Task: estimate the PBE result for A15 V3Ga (Pm-3n).
Answer: spin moment of V 0.17 μB

Task: estimate the BEEF-vdW result for orthorhombic VIr.
Answer: spin moment of V 0.00 μB

Q: What does vdW-DF3-opt2 give for natalyite (NaVSi2O6)?
A: The spin moment of V is 1.48 μB.

Task: estimate the revPBE result for calcite-type vanadium(III) borate.
Answer: spin moment of V 1.61 μB

Task: estimate the rVV10 result for GaV4S8 (F-43m).
Answer: spin moment of V 0.22 μB
Experimentally, GaV4S8 (R3m) has an ordered moment of 0.3 μB (for V, the larger of two sites' moments, at 1.5 K, by neutron diffraction, on a powder).

Task: estimate the vdW-DF-cx result for Magnéli phase V5O9 (P-1).
Answer: spin moment of V 1.19 μB

Task: estimate the PBEsol result for lacunar spinel GaV4Se8 (F-43m).
Answer: spin moment of V 1.12 μB

Task: estimate the vdW-DF-cx result for 1T-vanadous chloride.
Answer: spin moment of V 2.24 μB

Q: What does HSE06+D3 give for A15 V3Sn?
A: The spin moment of V is 1.84 μB.

Task: estimate the rVV10 result for lacunar spinel AlV4S8 (F-43m).
Answer: spin moment of V 0.22 μB

Q: What does optB86b-vdW give for A15 V3Ge?
A: The spin moment of V is 0.00 μB.

Task: estimate the r²SCAN result for orthorhombic Sr2(VO)3(SeO3)5 (Pnma).
Answer: spin moment of V 0.70 μB

Task: estimate the HSE06 result for D022 VNi3.
Answer: spin moment of V 0.00 μB and spin moment of Ni 0.00 μB

Q: What does PBE+U give for monoclinic V6O13 (hexavanadium tridecaoxide) (C2/m)?
A: The spin moment of V is 0.82 μB and the spin moment of O is 0.19 μB.

Task: estimate the revTPSS result for 1T-vanadium(IV) selenide.
Answer: spin moment of V 0.69 μB

Task: estimate the rev-vdW-DF2 result for MoPt2-type VPt2.
Answer: spin moment of V 0.00 μB

Task: estimate the PBE result for D022 vanadium trialuminide (I4/mmm).
Answer: spin moment of V 0.00 μB

Q: What does HSEsol give for NaV2O4 (C2/c)?
A: The spin moment of V is 1.14 μB.

Q: What does r²SCAN give for orthorhombic VOCl (vanadium oxymonochloride) (Pmmn)?
A: The spin moment of V is 1.50 μB.
Measurements on VOCl (Pmmn) find an ordered moment of 1.3 μB (for V, roughly, at 2 K, by neutron diffraction, on a powder).

Q: What does PBE0 give for C40 vanadium disilicide (P6422)?
A: The spin moment of V is 0.25 μB.

Task: estimate the BLYP result for MgCu2-type ZrV2.
Answer: spin moment of V 0.00 μB

Q: What does revTPSS give for corundum-type divanadium trioxide?
A: The spin moment of V is 1.20 μB.
When it is measured, the ordered moment is 1.2 μB (for V).

Q: What does RPBE give for Heusler Ni2VSn?
A: The spin moment of V is 1.35 μB.

Q: What does PBEsol give for LaVI5O16 (P21/c)?
A: The spin moment of V is 0.64 μB.